DFT results

tetragonal ordered NaIn0.5Al0.5Se2 (I-4)
functional: GGA-PBEsol
mean atomic volume: 28 Å^3/atom

orthorhombic ordered Al0.75Ga0.25P0.5As0.5 (Amm2)
functional: r²SCAN-L
mean atomic volume: 22 Å^3/atom

orthorhombic SeTi (Pnma)
functional: MACE-MPA-0 (machine-learned potential)
mean atomic volume: 18 Å^3/atom
measured: volume 17.56 Å³/atom (diffraction)

tetragonal AgCuTa2 (P4mm)
functional: TM
remark: doubtful: the cell isn't fully relaxed
mean atomic volume: 16 Å^3/atom

Cd3Mg3S2Se4 (P-3m1)
functional: PET-OMat-S (machine-learned potential)
mean atomic volume: 21 Å^3/atom

tetragonal Al3BaMg (I-4m2), under uniaxial strain of +1% in the [100] direction
functional: SevenNet-l3i5 (machine-learned potential)
mean atomic volume: 25 Å^3/atom

PdInSn (F-43m)
functional: r²SCAN
mean atomic volume: 22 Å^3/atom

rhombohedral Ni3PtSr2 (R-3m)
functional: GGA-PBEsol
mean atomic volume: 17 Å^3/atom